| compound | space group | case | experimental value | method | remark | volume [Å^3/atom] |
|---|---|---|---|---|---|---|
| Mg2BeCd3Se6 | P3m1 | - | - | HSE06 | - | 26.1 |
| InTe | Fm-3m | - | volume 29.22 Å³/atom (diffraction) | HSE06 | - | 29.9 |
| Zr2OsCo | R-3m | - | - | SevenNet-0 (machine-learned potential) | not the ground state | 17.3 |
| Pb2Si5C4Ge3 | R3m | external pressure of 1 GPa | - | r2SCAN | - | 17.0 |